Calculated properties

crystal, symmetry, system, theory, result, measured
HgBeS₂, I-42d, -, DFT-r2SCAN, formation energy -0.69 eV/atom, -
BaAuBi, P63/mmc, -, r2SCAN+rVV10, highest nuclear quadrupole resonance frequency of ²⁰⁹Bi 107.6 MHz, -
Dy₃AgGeS₇, P6₃, -, DFT-r2SCAN, formation energy -1.62 eV/atom, -
germanium diphosphide, Pbam, -, DFT-r2SCAN, atomic volume 22.6 Å3/atom, -
Sb2S3, C2/m, -, DFT-r2SCAN, atomic volume 27.0 Å3/atom, Sb2S3 (Pnma): volume = 24.30 Å³/atom (diffraction)
Pd₂B, Pnnm, -, DFT-r2SCAN, "RMS Fermi velocity v_F,rms 8.06 10⁵ m/s; middle plasma frequency divided by the lowest 1.4", -
CsCaBr3, Pm-3m, temperature: 300, "PET-OMAD, anharmonic (SCPH), static frequency at 300 K (on a structure that the potential relaxed and DFT didn't)", static SCPH frequency of the lowest zone-center optical mode at 300 K using an MLIP 37 cm⁻¹, -
MoTc₂Al, Fm-3m, -, "phonons alone in r2SCAN, at 300 K", electronic mean free path ℓ at T = 300 K 5.6 nm, -